Simulation summary

formula & symmetry & functional & remark & result & expt. \\
\hline
monoclinic RbCuTeBr6 & C2, No. 5 & HSE06 hybrid DFT & - & calculated smallest valence-to-conduction band separation at the same k-point 2.38 eV; calculated energy gap including spin-orbit interaction 2.04 eV; calculated smallest same-k valence-to-conduction gap with SOC 2.10 eV & - \\
NiWO4 & P21/c & HSE06 hybrid DFT & - & calculated smallest valence-to-conduction band separation at the same k-point 1.85 eV; calculated energy gap including spin-orbit interaction 1.80 eV & NiWO4 (P2/c): smallest direct gap 3.0 eV (nanostructure, UV-Vis-NIR absorbance); NiWO4 (wolframite, P2/c): band gap 2.97 eV \\
NaDyTe2 & R-3m & HSE06 hybrid DFT & 4f levels left out & calculated smallest valence-to-conduction band separation at the same k-point 2.98 eV; calculated energy gap including spin-orbit interaction 1.46 eV; calculated smallest same-k valence-to-conduction gap with SOC 2.63 eV & - \\
trigonal TlPbCrCl6 & P312, No. 149 & HSE06 hybrid DFT & - & calculated smallest valence-to-conduction band separation at the same k-point 3.12 eV; calculated energy gap including spin-orbit interaction 3.01 eV & - \\
monoclinic Cs3Ba2USe6 & C2/m, No. 12 & r2SCAN+rVV10 & - & calculated smallest valence-to-conduction band separation at the same k-point 1.42 eV; calculated energy gap including spin-orbit interaction 1.20 eV & - \\
tetragonal Pb3SnTe4 & P4/mmm, No. 123 & HSE06 hybrid DFT & - & calculated smallest valence-to-conduction band separation at the same k-point 0.65 eV; calculated energy gap including spin-orbit interaction 0.00 eV & - \\
monoclinic C2H6O2N4 & P21/c, No. 14 & HSE06 hybrid DFT & - & calculated smallest valence-to-conduction band separation at the same k-point 4.22 eV; calculated energy gap including spin-orbit interaction 4.19 eV & - \\
monoclinic CeCrBO5 & C2/c, No. 15 & HSE06 hybrid DFT & - & calculated smallest valence-to-conduction band separation at the same k-point 1.98 eV & - \\
orthorhombic Sr2AgF6 & Cmce, No. 64 & HSE06 hybrid DFT & - & calculated smallest valence-to-conduction band separation at the same k-point 3.84 eV & - \\
orthorhombic Tm2S3 & Pnma, No. 62 & r2SCAN meta-GGA & 4f levels left out & calculated smallest valence-to-conduction band separation at the same k-point 0.96 eV & - \\
Pr4N2Te3 & Pnma & HSE06 hybrid DFT & 4f levels left out & calculated smallest valence-to-conduction band separation at the same k-point 1.57 eV; calculated energy gap including spin-orbit interaction 1.32 eV; calculated smallest same-k valence-to-conduction gap with SOC 1.53 eV & - \\
rhombohedral Cs2RbMo3F12 & R-3m, No. 166 & HSE06 hybrid DFT & - & calculated smallest valence-to-conduction band separation at the same k-point 3.42 eV & - \\
triclinic TlCeGeS4 & P-1, No. 2 & HSE06 hybrid DFT & - & calculated smallest valence-to-conduction band separation at the same k-point 2.99 eV & - \\
triclinic NiPdSe2 & P-1, No. 2 & HSE06 hybrid DFT & - & calculated smallest valence-to-conduction band separation at the same k-point 0.71 eV & - \\
RbYSi2O6 & C2/c & HSE06 hybrid DFT & - & calculated smallest valence-to-conduction band separation at the same k-point 6.82 eV; calculated energy gap including spin-orbit interaction 6.82 eV & - \\
orthorhombic Y3TaO7 & C2221, No. 20 & GW (G0W0 from r2SCAN) & - & calculated smallest valence-to-conduction band separation at the same k-point 6.11 eV; QP renormalization factor Z_VBM 0.77; quasiparticle weight at the conduction band minimum 0.81; calculated energy gap including spin-orbit interaction 5.76 eV; calculated smallest same-k valence-to-conduction gap with SOC 6.00 eV & - \\
hexagonal KAcTe2 & P63/mmc, No. 194 & HSE06 hybrid DFT & - & calculated smallest valence-to-conduction band separation at the same k-point 2.82 eV; calculated energy gap including spin-orbit interaction 2.22 eV; calculated smallest same-k valence-to-conduction gap with SOC 2.56 eV & - \\
Rb2NiMnBr6 & Fm-3m & HSE06 hybrid DFT & - & calculated smallest valence-to-conduction band separation at the same k-point 2.65 eV & - \\
double perovskite Ca2FeOsO6 & - & HSE06 hybrid DFT & - & calculated smallest valence-to-conduction band separation at the same k-point 2.45 eV & band gap 1.2 eV \\
Ba2Sr2Sb2O & I4/mmm & r2SCAN+rVV10 & - & calculated smallest valence-to-conduction band separation at the same k-point 0.82 eV; calculated energy gap including spin-orbit interaction 0.62 eV & - \\
monoclinic BiZnCrO5 & P21/c, No. 14 & HSE06 hybrid DFT & - & calculated smallest valence-to-conduction band separation at the same k-point 2.10 eV; calculated energy gap including spin-orbit interaction 1.98 eV & - \\
perovskite ScCrO3 & - & GW (G0W0 from r2SCAN) & - & calculated smallest valence-to-conduction band separation at the same k-point 3.64 eV; calculated energy gap including spin-orbit interaction 3.56 eV; QP renormalization factor Z_VBM 0.71; quasiparticle weight at the conduction band minimum 0.73 & - \\
C22H18O8Zn & C2 & HSE06 hybrid DFT & - & calculated smallest valence-to-conduction band separation at the same k-point 3.11 eV; calculated energy gap including spin-orbit interaction 3.11 eV & - \\
monoclinic GaTeI & P21/c, No. 14 & r2SCAN+rVV10 & - & calculated smallest valence-to-conduction band separation at the same k-point 2.01 eV; calculated energy gap including spin-orbit interaction 1.71 eV & - \\